First-principles data

Al₅P₄Sb (space group Cm) was studied in HSE, where its calculated Eg equals 1.26 eV. the magnesium beryllium nitride MgBe₂N₂ (space group P3̄m1) was studied in PBEsol+D3, where its calculated Eg equals 4.10 eV. Within rev-vdW-DF2, the cadmium mercury selenide CdHgSe₂ (space group Cm) is found to have a calculated Eg of 0.00 eV. Within HISS+SOC, Sr₂CdPAs(110) (space group Cmc2₁) (film 12.6 angstroms in thickness) is found to have a calculated Eg of 1.30 eV. NbMoIr3Co3 (space group Amm2) was studied in r²SCAN, where its calculated Eg equals 0.00 eV. Within HSE, Cs₅H₄Br (space group C2/m) is found to have a calculated Eg of 3.85 eV. A 2D slab of Pd₂Te₂SeS (space group P3m1) (layer count 1) was studied in rVV10, where its calculated Eg equals 0.00 eV. Within r²SCAN, the (100) surface of Pb3Sn2SeTe4 (space group I4/mmm) (6.7 Å film) is found to have a calculated Eg of 0.00 eV. AlGa₃N₂PSb (space group Imm2) was studied in HSE, where its calculated Eg equals 0.00 eV. Within HSE, GeSi₂(110) (space group I4₁/amd) (H-passivated thin film, t = 12.4 Å) is found to have a calculated Eg of 1.68 eV. Within HISS, Sr3SiCl2 (space group Immm) is found to have a calculated Eg of 0.75 eV. Within r2SCAN+D3(BJ), a 2D slab of InSiTe₃ (space group C2/m) (layer count 1) is found to have a calculated Eg of 1.14 eV. A (10-10) film of ScAuSn (about 8 Å thick (on the ordered crystal's own axes), with Cu for the outermost Au) was studied in HSE, where its calculated Eg equals 0.00 eV. Within vdW-DF2, a 2D slab of manganese disulphide (space group R3̄m) (layer count 1) is found to have a calculated Eg of 0.00 eV. Experimentally, bulk MnS2 (Pa-3) has a band gap of 2.0 eV (approximate value quoted from Zhou et al.). Mn₂CrGeN(100) (space group I4/mcm) (film 7.8 angstroms in thickness) was studied in HSE, where its calculated Eg equals 0.00 eV. Within GGA-PBEsol, intermetallic MgZrPdCu(110) (space group F4̄3m) (film 11.3 angstroms in thickness) is found to have a calculated Eg of 0.00 eV. intermetallic CaMgHg₂Al₂ (space group C2/m) was studied in GGA-PBEsol, where its calculated Eg equals 0.00 eV. intermetallic YScCu₂(110) (space group P4/mmm) (film 7.0 angstroms in thickness) was studied in HSE, where its calculated Eg equals 0.00 eV. The (11-20) surface of Ga3Al2P2Sb3 (space group R3m) (4.1 Å film) was studied in GGA-PBEsol, where its calculated Eg equals 1.49 eV. The (110) facet of copper hafnium selenide Cu₂HfSe₃ (space group C2/m) (film 7.5 angstroms in thickness) was studied in HSE, where its calculated Eg equals 2.14 eV. the lead manganese chloride PbMn₂Cl₆ (space group P3̄1m) was studied in HSE12s, where its calculated Eg equals 4.55 eV. Nb₂CN(112̄0) (space group P3m1) (film 6.2 angstroms in thickness) was studied in r2SCAN+SOC, where its calculated Eg equals 0.00 eV. AlInB8P6Sb4 (space group Pm) was studied in HSE, where its calculated Eg equals 0.78 eV. Within r2SCAN+rVV10, V₃SiC(110) (space group Cmcm) (film 11.5 angstroms in thickness) is found to have a calculated Eg of 0.00 eV. intermetallic VIr₂Zn(110) (space group P4/mmm) (film 5.9 angstroms in thickness) was studied in HSE, where its calculated Eg equals 0.00 eV. The (100) surface of CsK2Au2 (space group Cmc21) (10.3 Å film) was studied in HSE12s, where its calculated Eg equals 0.00 eV. Within HISS, K₂TlPO₄(100) (space group Imm2) (film 8.5 angstroms in thickness) is found to have a calculated Eg of 3.95 eV. Within HSE, the (001) facet of chromium aluminum telluride Cr₄AlTe₈ (space group F4̄3m) (film 16.6 angstroms in thickness) is found to have a calculated Eg of 0.00 eV. α-dirubidium telluride (space group Pnma) was studied in HSE, where its calculated Eg equals 2.50 eV. In the lab, Rb2Te (phase not stated) shows a band gap of 3.3 eV. Within HSE, intermetallic Ta₃W₅(110) (space group P4/mmm) (film 11.3 angstroms in thickness) is found to have a calculated Eg of 0.00 eV. Cd₅STe₄(100) (space group I4̄m2) (film 6.8 angstroms in thickness) was studied in HLE16, where its calculated Eg equals 1.99 eV. Within HSE, the (101) surface of Sc4Co (space group I4/m) (5.9 Å film) is found to have a calculated Eg of 0.00 eV.